Compound & Symmetry & Functional & Birefringence & Refractive index & experiment \\
\hline
Sr$_{3}$Ga$_{2}$O$_{6}$ & R$\bar{3}$ & r2SCANh, of the electrons alone, at long wavelengths & 0.015 & 1.759 & - \\
chalcopyrite ZnSiAs$_{2}$ & - & r2SCAN, of the electrons alone, at long wavelengths & 0.030 & 3.314 & refractive index 3.1 (experimental value quoted from a compilation) \\
AgNO$_{3}$ & R3m & r2SCANh, of the electrons alone, at long wavelengths & 0.300 & 1.758 & AgNO3 (Pbca): refractive index 1.729 (at 589 nm) \\
Ca$_{5}$Cr$_{2}$N$_{7}$ & P$\bar{1}$ & r2SCAN, of the electrons alone, at long wavelengths & 0.173 & 2.429 & - \\
MnCN$_{2}$ & R$\bar{3}$m & HSE06, on the structure from r2SCAN, of the electrons alone, at long wavelengths & 0.740 & 2.095 & - \\
Ca5Ge3O11 & P-1 & r2SCANh, of the electrons alone, at long wavelengths & 0.029 & 1.745 & - \\
NbO(PO4) & P4/nmm & HSE06, of the electrons alone, at long wavelengths & 0.030 & 1.866 & - \\
thortveitite-type Cd$_{2}$As$_{2}$O$_{7}$ & - & PBE0, of the electrons alone, at long wavelengths & 0.036 & 1.781 & - \\